Calculated properties

orthorhombic CoNi₅ (space group No. 65); DFT-PBEsol; density of states within about 0.4 eV of the Fermi energy 1.339 states/eV per atom; spin polarization P close to the Fermi level -69.42 %; highest spin magnetic moment among all atomic sites 1.766 μ_B
hexagonal CoMoAs₂ (space group No. 194); MACE-MPA-0 (machine-learned potential); bulk elastic modulus 180 GPa
TiO₂, (001)-oriented slab, thickness ≈ 7 Å, Hf substituted for the outermost Ti; DFT-PBEsol; calculated lowest direct band-gap energy E_dir 2.073 eV
CuAgCl8 (space group C2); vdW-DF-cx; density of states within about 0.4 eV of the Fermi energy 0.427 states/eV per atom
rhombohedral TiTa₂NbMo₄ (space group No. 166), (11-20) face, t_film = 6.8 Å; HSE12; calculated bandgap 0.0 eV
Ti2FeIn, (110) film, about 8 Å thick (on the ordered crystal's own axes), with Ga for the outermost In; DFT (r2SCAN); electron work function 4.4 eV
tetragonal Ag₁₂AlSn₃ (space group No. 123), Au at the Ag position (Au_Ag) (site 1 of 5), Au doping level: 4.17%; DFT (r2SCAN); density of states within about 0.4 eV of the Fermi energy 0.286 states/eV per atom
tetragonal Pt₈In₂P (space group No. 123); optB88-vdW; density of states within about 0.4 eV of the Fermi energy 0.471 states/eV per atom
Ti3MoCo2, (101) film, about 9 Å thick ({310} on the underlying cubic axes); hybrid DFT (HSE06); density of states within about 0.2 eV of the Fermi energy 0.562 states/eV per atom
orthorhombic SrTa₂O₆ (space group No. 62), Ba at the Sr position (Ba_Sr), sublattice concentration 1/4; hybrid DFT (HSE06); calculated widest gap in the density of states around E_F 4.696 eV; calculated occupied-unoccupied gap 4.696 eV; vs expt.: undoped SrTa2O6 (Pnma): band gap = 4.4 eV (powder, diffuse-reflection absorption spectroscopy)
trigonal Nb₅WC₃ (space group No. 156), vanadium at the W position, sublattice concentration 1/4; BEEF-vdW; density of states within about 0.4 eV of the Fermi energy 0.464 states/eV per atom
orthorhombic TaPd₂ (space group No. 71), (0 1 0) face, t_film = 5.8 Å; rev-vdW-DF2; electron work function 4.6 eV
BaSr3Sb4O14 (space group Amm2); DFT-PBEsol; atomic volume 14 Å³/atom
monoclinic Li₃SbO₄ (space group No. 13), (0 1 0) face, t_film = 12.2 Å; hybrid DFT (HSE06); calculated bandgap 3.6 eV
L10 AuCu (space group No. 123), W at the Cu position (W_Cu), sublattice concentration 1/16; PET-MAD-S 1.6 (machine-learned potential); substitution energy 2.6 eV
Ti2Rh6B (space group Fm-3m), (111) surface, 18.0 Å film; DFT-PBEsol; electron work function 5.3 eV